Calculated properties

We ran EAM (force field) on NiAgCu3 (R3m) (remark: without LO-TO splitting) and found that its maximum zone-center phonon frequency (no LO-TO splitting) is 258 cm-1.

In experiments on unstrained KAgC2 (P4/mmm), the highest zone-centre phonon is 1963 cm⁻¹ (Raman). When KAgC2 (P4/mmm) (-1.5% biaxial strain parallel to (110)) is calculated with HISS (remark: without LO-TO splitting), the maximum zone-center phonon frequency (no LO-TO splitting) is 2152 cm-1.

When MnIrPtAl (F-43m) is calculated with r²SCAN (remark: without LO-TO splitting), the maximum zone-center phonon frequency (no LO-TO splitting) is 289 cm-1.

We ran r2SCAN+rVV10 on AgSnGaF6 (P3) (remark: without LO-TO splitting) and found that its maximum zone-center phonon frequency (no LO-TO splitting) is 533 cm-1.

We ran r²SCAN on ordered ZnS0.25Te0.75 (Pmm2) (remark: without LO-TO splitting) and found that its maximum zone-center phonon frequency (no LO-TO splitting) is 284 cm-1.

When Sr3Ca2Bi2O2 (P-4m2) is calculated with MACE-MPA-0 (machine-learned potential) (remark: without LO-TO splitting), the maximum zone-center phonon frequency (no LO-TO splitting) is 391 cm-1.

We ran r²SCAN on YP5 (P21/m) (uniaxial strain ε = +0.8% along [010]) (remark: without LO-TO splitting) and found that its maximum zone-center phonon frequency (no LO-TO splitting) is 503 cm-1.

We ran GGA-PBEsol on Zr2TiFe3 (R-3m) (remark: without LO-TO splitting) and found that its maximum zone-center phonon frequency (no LO-TO splitting) is 340 cm-1.

When BaCoNiAs2 (I-4m2) (on the lattice of BaCoNiP2) is calculated with SevenNet-0 (machine-learned potential) (remark: without LO-TO splitting), the maximum zone-center phonon frequency (no LO-TO splitting) is 253 cm-1.

When ScMo5 (C2/m) (biaxially strained by +1.5% in the (001) plane, cell otherwise fixed) is calculated with SevenNet-0 (machine-learned potential) (remark: without LO-TO splitting), the maximum zone-center phonon frequency (no LO-TO splitting) is 224 cm-1.

When MgCdInBi (Pmmm) (under uniaxial strain of -2.4% in the [001] direction, other dimensions fixed) is calculated with GGA-PBEsol (remark: without LO-TO splitting), the maximum zone-center phonon frequency (no LO-TO splitting) is 182 cm-1.

When GeS2 (P3121) is calculated with HSE (remark: without LO-TO splitting), the maximum zone-center phonon frequency (no LO-TO splitting) is 420 cm-1.

We ran HSE on SrMgOTe (P63mc) (remark: without LO-TO splitting) and found that its maximum zone-center phonon frequency (no LO-TO splitting) is 653 cm-1.

When CuMn2InTe4 (I-42m) is calculated with HSE (remark: without LO-TO splitting), the maximum zone-center phonon frequency (no LO-TO splitting) is 191 cm-1.

We ran HSE12 on In4GeS3 (I4/mmm) (remark: without LO-TO splitting) and found that its maximum zone-center phonon frequency (no LO-TO splitting) is 219 cm-1.

We ran GGA-PBEsol on LiHf2N3 (P-3m1) (remark: without LO-TO splitting) and found that its maximum zone-center phonon frequency (no LO-TO splitting) is 651 cm-1.